Simulation summary

Lu5Al3O12 (Ia-3d) by HSE → magnetic moment per atom 0.00 μ_B/atom
HfEuO3 (Imma, no. 74) by r²SCAN+U, with Eu²⁺ and U = 5 eV → lowest empty 4f level in r2SCAN+U 13.0 eV, top of the occupied 4f states (r2SCAN+U) 2.1 eV
BeLuYbSi2 (Cmmm, no. 65) by r²SCAN → magnetic moment per atom 0.00 μ_B/atom
CrSc2O5 (Imm2, no. 44) by r²SCAN+U → crystal density 3.74 g/cc, decomposition energy (negative if stable) 103 meV per atom
Cu2CoCrO4 (P-3m1) by r²SCAN+U → E_f -1.39 eV/atom
CdCs2Te4 (I-42d, no. 122) by r²SCAN+rVV10 → E_f -0.76 eV/atom
TaLu3O4N2 (P1, no. 1) by GGA-PBEsol → mean linear thermal expansion coefficient at 300 K (full QHA, PBEsol) 6.6 ppm/K, fraction of the positive contribution to thermal expansion canceled by modes with negative Grüneisen parameters at 300 K (PBEsol) 0.0 %
FeK2RbO4 (Fmm2, no. 42) by r²SCAN → cell volume per atom 18.0 Å3/atom
HgHo3N (Cmcm, no. 63) by r²SCAN (remark: 4f moments left out) → maximum local magnetic moment 0.09 μ_B, magnetization 0.08 T, abs(P(EF)) 33 %, energetic preference for ferromagnetism over the lowest-lying alternative ordering 34 meV per magnetic atom
RhCaTeO6 (P312, no. 149) by r²SCAN → crystal density 5.22 g/cc, decomposition energy (negative if stable) 15 meV per atom, E_coh per atom 4.59 eV/atom
HfAuCsSe2S (Cmcm, no. 63), without spin polarization by r²SCAN → cell volume per atom 26.9 Å3/atom
CaSrSb4 (Pm, no. 6) by r²SCAN → cell volume per atom 31.1 Å3/atom
Tl3LaTe3 (R3c) by r²SCAN+rVV10 → magnetic moment per atom 0.00 μ_B/atom
AgRb2F4 (Cmce, no. 64) by r²SCAN → E_f -2.30 eV/atom
CuCa3Si5 (P-62m, no. 189) by r²SCAN → shear modulus 55 GPa, Young's modulus 131 GPa
BeK3H5 (P6_3mc, no. 186) by r²SCAN+rVV10 → magnetic moment per atom 0.00 μ_B/atom
Zn2Zr (P6/mmm, no. 191) by r²SCAN → E_f -0.35 eV/atom [measured: Zn2Zr (Fd-3m): formation enthalpy = -148 kJ/mol (298 K)]
Li8Ni2Rh5B4 (Amm2) by r²SCAN → crystal density 5.62 g/cc, decomposition energy (negative if stable) 33 meV per atom, E_coh per atom 4.23 eV/atom, DOS(EF) 0.20 per eV per atom
Zr2PdNaF11 (C2/m, no. 12) by GGA-PBE → cell volume per atom 15.6 Å3/atom [measured: volume = 14.82 Å³/atom (diffraction)]
Rh2KGe2 (I4/mmm, no. 139) by r²SCAN → crystal density 6.36 g/cc, decomposition energy (negative if stable) -54 meV per atom, E_coh per atom 4.40 eV/atom, DOS(EF) 0.35 per eV per atom
MnCoF6 (C2, no. 5) by PBE+U → magnetic moment per atom 0.00 μ_B/atom
CeIr2Si2 (P4/nmm) by r²SCAN → shear modulus 81 GPa, Young's modulus 210 GPa
MoCr3Co2O8 (R-3m, no. 166) by r²SCAN → magnetic moment per atom 0.00 μ_B/atom
HfOCl2 (P21/m) by r²SCAN+rVV10 → magnetic moment per atom 0.00 μ_B/atom
Mg2YRbSe4 (R-3m, no. 166) by r²SCAN+rVV10 → crystal density 3.95 g/cc, decomposition energy (negative if stable) 44 meV per atom, E_coh per atom 4.17 eV/atom
W2Ta2GeC3 (P6_3/mmc, no. 194), without spin polarization by r²SCAN → cell volume per atom 12.2 Å3/atom
NiCo2B (Pnma, no. 62) by r²SCAN → computed energy gap 0.00 eV
GaNiNb (Cmcm, no. 63) by r²SCAN → crystal density 8.80 g/cc, E_coh per atom 5.06 eV/atom, DOS(EF) 0.64 per eV per atom
LiSbF6 (P312, no. 149) by GGA-PBE → crystal density 3.77 g/cc, decomposition energy (negative if stable) 22 meV per atom, E_coh per atom 3.89 eV/atom
OsMnCa2O6 (P2_1/c, no. 14) by r²SCAN → degree of spin polarisation of a current flowing in the best direction 0.0 %, max. AM spin splitting 0.00 eV, mean altermagnetic band splitting 0.000 eV, E(lowest non-altermagnetic order) − E(lowest altermagnetic order) -57.2 meV per magnetic atom
Cu3YTe3 (R-3, no. 148) by r²SCAN+rVV10 → B0 56 GPa
FeMnCu2S4 (I-4, no. 82) by r²SCAN → crystal density 4.12 g/cc, decomposition energy (negative if stable) 24 meV per atom, E_coh per atom 4.04 eV/atom, DOS(EF) 0.50 per eV per atom